DFT results

We ran vdW-DF2 on orthorhombic CoNi₃Si₈ (Pmmm, orthorhombic) (-2% biaxial strain parallel to (001)) and found that its DOS within ~0.4 eV of E_F is 0.201 states/eV per atom.
When a 2D slab of AlGa₂Li₃S₆ is calculated with HSE06, the electron affinity (EA) is 3.83 eV.
When tetragonal Cu₂TaZr (P4mm, tetragonal) is calculated with r2SCAN, the DOS within ~0.4 eV of E_F is 0.828 states/eV per atom.
We ran LDA on GeGa2Te4 (R-3m) (+0.8% biaxial strain in the (0001) plane) and found that its V/N is 26.0 Å³ per atom.
When HfTi2NiSi4 (Pm) (+0.75% biaxial strain in the (100) plane) is calculated with LDA, the DOS within ~0.2 eV of E_F is 0.585 states/eV per atom.
We ran PBE on a 2D slab of indium monosulfide and found that its in-plane ⟨Y_2D⟩ is 52.97 N/m.
When Hf3WC4 (Pm-3m) is calculated with PBEsol, the D_calc is 13.72 g cm⁻³, the mean distance to the closest neighbouring atom is 2.264 Å, the lattice constant a is 4.528 Å and the average distance from the Hf site to its 6 nearest neighbors is 2.264 Å.
We ran r2SCAN on tetragonal O₆PbSrTiZr (P4mm, tetragonal) (remark: doubtful) and found that its hole eff. mass (directional harmonic avg.) is 1.624 m_0.
We ran PBEsol on BC8 silicon (remark: without LO-TO splitting) and found that its highest-frequency Γ mode without LO–TO splitting is 457 cm-1. Measurements on Si (diamond cubic, Fd-3m) find a highest zone-centre phonon of 520 cm⁻¹ (single crystal, micro-Raman).
When Mg2TiSiO6 (R3) (+1% uniaxial strain along [0001]) is calculated with MACE-MPA-0 (machine-learned potential), the lowest Γ-point phonon frequency excluding acoustic modes (imaginary reported as negative) is 212.8 cm-1.
We ran SevenNet-0+D3(BJ) (machine-learned potential) on orthorhombic CdSe₂SnTe₂Zn₂ (Cmm2, orthorhombic) (remark: doubtful: it relaxed to a cell whose proportions differ from the given one's by over 8%; without LO-TO splitting) and found that its highest-frequency Γ mode without LO–TO splitting is 187 cm-1.
When Ge2InSbTe5 (Cm) is calculated with PBEsol, the V/N is 29.1 Å³ per atom.
When monoclinic tungsten diarsenide (C2/m, monoclinic) (+3% strain applied along the [100] axis) is calculated with PET-OMat-S (machine-learned potential), the elastic strain energy is 8.699 meV atom⁻¹ and the σ (uniaxial, tension positive) is 5.243 GPa.
We ran rigid-ion Morse (force field) on tetragonal BaCa₂O₉Sn₃ (P4/mmm, tetragonal) (remark: without LO-TO splitting) and found that its highest-frequency Γ mode without LO–TO splitting is 797 cm-1.
We ran WC on SnSi4C3Ge2 (R3m) (at 8 GPa) and found that its DOS within ~0.2 eV of E_F is 0.133 states/eV per atom.
When orthorhombic HfMoO₈TiW (Pmmm, orthorhombic) (+2% biaxial strain parallel to (100)) is calculated with LAK (remark: doubtful: the cells may be in different spin or electronic states, so their differences needn't come from the stated change), the electron spin polarization in an energy window around E_F is 35.22 % and the largest atomic spin magnetic moment is 1.955 μB.
When orthorhombic As₃In₄Sb (Pmm2, orthorhombic) is calculated with PBEsol, the V/N is 29.8 Å³ per atom.
We ran MACE-MPA-0 (machine-learned potential) on rhombohedral potassium bismuth sulfide (R3̄m, rhombohedral) (remark: without LO-TO splitting) and found that its highest-frequency Γ mode without LO–TO splitting is 237 cm-1.
We ran HSE03 on hexagonal Ga₂InN₃ (P6₃mc, hexagonal) and found that its calculated bandgap energy is 1.52 eV.
When HfNF (F-43m) (-2.4% uniaxial strain along [111]) is calculated with PBE, the elastic strain energy is 2.496 meV atom⁻¹ and the σ (uniaxial, tension positive) is -3.172 GPa.
When ZrTa6C7 (R-3m) is calculated with PET-OMAD-S (machine-learned potential), the V/N is 11.2 Å³ per atom.
We ran PBE+D4 on tetragonal Al₂AsP (P4̄m2, tetragonal) and found that its VRH shear modulus G is 43.72 GPa, its polycrystalline Young's modulus (Hill) is 111.2 GPa, its C11 is 149.0 GPa, its C12 is 33.44 GPa and its C13 is 61.64 GPa.
We ran PBE0 on rhombohedral AlInO₃ (R32, rhombohedral) and found that its calculated bandgap energy is 4.68 eV.
When monoclinic Cd₂MgSeTe₂ (Cm, monoclinic) (-1.5% strain applied along the [010] axis) is calculated with PBEsol, the V/N is 31.5 Å³ per atom.